Simulation summary

Calculations on cubic SnLiMg (F-43m) (uniaxially strained by +3% along [111], zero transverse strain) with PET-OMAD-S (machine-learned potential) yield a strain energy of 2.859 meV per atom and an axial stress under uniaxial loading (tensile positive) of 1.345 GPa.
With SevenNet-l3i5+D3(BJ) (machine-learned potential), we obtain for Ba3HfTi2O9 (Amm2) (-2.4% uniaxial strain along [001]) a strain energy of 4.709 meV per atom and an axial stress under uniaxial loading (tensile positive) of -4.688 GPa.
With LAK, we obtain for Ir3Te5Se (Cm) (-1.6% biaxial strain in the (010) plane) an atomic volume of 24.0 Å³ per atom.
With PBEsol, we obtain for Heusler SnMnNi2 (Fm-3m) (-1.5% (111) biaxial strain) a lattice parameter a of 5.927 angstrom, a ρ_calc of 9.289 g/cc, a nearest-neighbor distance averaged over all atoms of 2.547 angstrom, a shortest center-to-vertex distance in the Mn coordination polyhedron of 2.543 angstrom, a distance from manganese to the furthest atom in its first coordination sphere of 2.635 angstrom and an out-of-plane strain normal to (111) of 1.185 %. As measured, unstrained SnMnNi2 (L2_1 (Heusler), Fm-3m) has a = 6.048 Å.
Calculations on monoclinic Zn5Hg3Se8 (Pm) (+1% (001) biaxial strain) with LDA yield a strain energy of 1.624 meV per atom and a ⟨σ∥⟩ (tension positive) of 1.076 GPa.
Calculations on MoSTe (R3m) with LDA yield a calculated E_gap of 0.31 eV.
Calculations on cubic GaRhLi2 (F-43m) (+1.5% (001) biaxial strain) with PBEsol yield an atomic volume of 13.1 Å³ per atom. Experimentally, unstrained GaRhLi2 (F-43m) has a volume of 13.72 Å³/atom (diffraction).
Calculations on MnMg2In (Fm-3m) with MACE-MPA-0 (machine-learned potential) yield an atomic volume of 20.0 Å³ per atom.
With WC, we obtain for cubic Co2CaS4 (Fd-3m) an atomic volume of 17.9 Å³ per atom.
With PBEsol, we obtain for NbIrSi (Pnma) an atomic volume of 14.6 Å³ per atom. In experiments on NbIrSi (Pnma), the volume is 14.76 Å³/atom (diffraction).
Calculations on orthorhombic HfGe2TiO8 (Pmm2) with PBE+D3(BJ) (remark: doubtful) yield a harmonic mean of the directional hole effective masses of 3.836 m_e.
With PBEsol, we obtain for monoclinic Nb2As3 (C2/m) a ΔHf of -0.48 eV/atom.